First-principles data

| compound | symmetry | case | experimental value | functional | remark | result |
|---|---|---|---|---|---|---|
| FeNiP4 | No. 123 | - | - | DFT (PBE) | - | volume 13 Å³/atom |
| gallium phosphide | No. 166 | at 12 GPa | GaP (F-43m) at ambient pressure: volume 20.24 Å³/atom (diffraction) | GFN1-xTB (tight binding) | - | volume 20 Å³/atom |
| In3Ga2Sb5 | No. 8 | +2.4% [100] uniaxial strain | - | PET-MAD-S 1.6+D3(BJ) (machine-learned potential) | - | volume 32 Å³/atom |
| BaHf2O5 | C2/m | +2.25% uniaxial strain along [010], other dimensions held | - | DFT (PBEsol) | - | calculated smallest direct gap 3.640 eV |
| PtNiGe2 | No. 11 | ε_biax = +1.5% in the (001) plane | - | DFT (PBEsol) | - | longest distance from Pt to its first shell of neighbours 2.935 Å; strain normal to the (001) plane -1.675 % |
| PbGe2SnTe5 | No. 156 | at 2 GPa | - | vdW-DF | - | volume 33 Å³/atom |
| Zr2NSe | P4/mmm | - | - | DFT (PBE) | - | density 6.903 g/cm³; mean distance to the nearest neighbour 2.548 Å; lattice constant a 3.603 Å; lattice constant c 5.103 Å; mean distance from the Se site to its 6 nearest neighbours 2.549 Å |
| beta-mercury sulfide | No. 216 | - | HgS (phase not stated): bulk modulus 68.6 GPa | DFT-LDA | - | bulk modulus 67 GPa |
| zincblende zinc sulphide | - | +2.4% [111] uniaxial strain | unstrained ZnS (cubic, F-43m): band gap 3.8 eV (single crystal) | HSE06 hybrid DFT | - | calculated smallest direct gap 3.020 eV |
| TiSi2O6 | C222 | +3% biaxial strain in the (001) plane | - | DFT (PBE) | - | volume 16 Å³/atom |
| ZrMoN2 | P-3m1 | - | - | WC | - | density of states within about 0.2 eV of the Fermi level 0.309 states/eV per atom; mean Fermi velocity 3.651 10⁵ m/s |
| LuScZr2O7 | No. 74 | - | - | DFT (PBEsol) | - | density 6.342 g/cm³; mean distance to the nearest neighbour 2.100 Å; lattice constant a 7.227 Å; lattice constant b 7.269 Å; lattice constant c 10.26 Å; mean distance from the Sc site to its 8 nearest neighbours 2.339 Å |
| Sc5Ga2N7 | R-3m | +1.5% biaxial strain in the (0001) plane | - | PET-OMat-S+D3(BJ) (machine-learned potential) | - | energy relative to the unstrained cell 7.046 meV/atom; mean in-plane stress, positive in tension 6.881 GPa |
| Ge5SiN8 | F-43m | - | - | PET-OMAD-S (machine-learned potential) | - | volume 10 Å³/atom |
| Cu2InAlO4 | P-31m | - | - | revPBE+D3 | doubtful: it includes the strain energy of another functional's geometry | energy relative to the P-3m1 order -61.50 meV/atom |
| silver bismuth tetraiodide | No. 74 | applied [100]–[001] shear of +1.5% | - | DFT (PBE) | doubtful | mean electron effective mass 0.41 m_e |